Computed values

CoRuAl (space group F-43m); SevenNet-l3i5 (machine-learned potential) (remark: without LO-TO splitting); highest optical phonon frequency at Γ 342 cm⁻¹
orthorhombic AlB7As8 (space group No. 44); PBE+D3(BJ); V/N 18.6 Å^3/atom
TiSSe, sheet; PBEsol+SOC (remark: doubtful); electron affinity χ 5.81 eV
1T-titanium diselenide, P = 3 GPa; r²SCAN+rVV10; V/N 20.6 Å^3/atom [observed: TiSe2 (P-3m1) at ambient pressure: volume 21.60 Å³/atom (diffraction)]
BaBrI, 2D sheet; PBE+D3(BJ); calculated Eg^dir 4.634 eV
Ga5P2As2Sb (space group R3m); PBEsol; V/N 22.7 Å^3/atom
Sn (space group P63/mmc); LDA; frequency of the lowest Γ-point optical mode (negative values denote imaginary frequencies) 27.75 cm⁻¹
monoclinic CoPdSi2 (space group No. 4); PBEsol; density of states at the Fermi level 0.442 states/eV per atom
GaAl2N3 (space group P3m1), P3m1 order with 17% unlike pairs; PET-MAD-S 1.6 (machine-learned potential); configurational energy relative to the ordered P3m1 structure containing 33% unlike pairs 0.550 meV per atom
trigonal WMo3S3Se5 (space group No. 156), biaxially strained by +0.8% in the (0001) plane; GFN1-xTB (tight binding); conduction-band effective mass 1.04 m0
monoclinic Cd6S5Se (space group No. 8), biaxially strained by +1% in the (001) plane; PBEsol; V/N 25.5 Å^3/atom
Sn2SeTe, sheet; rev-vdW-DF2; calculated bandgap energy 0.40 eV
tetragonal lithium gallate (space group No. 123); PBEsol+D3(BJ); V/N 8.3 Å^3/atom [observed: LiGaO2 (Pna21): volume 10.75 Å³/atom (diffraction)]
CdZnSe2 (space group P-4m2); LAK; calculated bandgap energy 1.78 eV [observed: CdZnSe2 (alloy, F-43m): band gap 2.1 eV (experimental value quoted from Adachi's 2009 compilation)]
C15 ZrCo2, without spin polarization; rSCAN (remark: doubtful: it includes the strain energy of another functional's geometry); total energy with respect to the ferromagnetically initialised solution 108.6 meV per Co atom
cubic SnSiO4 (space group No. 216); PBE; V/N 22.7 Å^3/atom
AlNbO4 (space group P-4m2), at 5 GPa; PBE0@PBE; calculated bandgap energy 4.97 eV
tetragonal GeSi3 (space group No. 115); HSE06@PBE; calculated bandgap energy 0.89 eV
monoclinic Hf4Se5Te3 (space group No. 8), Cm ordering, 54% unlike pairs; optB88-vdW; DOS near EF (about ±0.4 eV) 0.171 states/eV per atom
spinel cadmium indium sulfide; PBEsol; direction-averaged hole mass mh (harmonic mean) 0.929 m0 [observed: hole mass 0.3 m_e]
trigonal CrVBi2 (space group No. 164), biaxially strained by -0.8% in the (0001) plane; PBEsol; total magnetic moment per atom 1.19 Bohr magnetons per atom
delafossite copper aluminum oxide (space group No. 166), biaxially strained by +2.4% in the (0001) plane; LDA; V/N 10.0 Å^3/atom [observed: unstrained CuAlO2 (R-3m): volume 10.04 Å³/atom (diffraction)]
tetragonal Ga2Pt (space group No. 123); SevenNet-l3i5 (machine-learned potential); V/N 18.3 Å^3/atom [observed: Ga2Pt (Fm-3m): volume 17.21 Å³/atom (diffraction)]
Ag2TaNbO6 (space group R3); PBE; direction-averaged hole mass mh (harmonic mean) 1.806 m0